Calculated properties

When Lu (P6_3/mmc, No. 194) is calculated with PBEsol, the Lu spin moment is 0.00 μB.
We ran HSE06 on C15 Fe2Lu (Fd-3m, No. 227) and found that its Lu spin moment is 0.54 μB and its Fe spin moment is 3.02 μB. Experimentally, Fe2Lu (Fd-3m) has an ordered moment of 1.69 μB (polycrystal, for Fe, 4.2 K, 57Fe spin-echo NMR).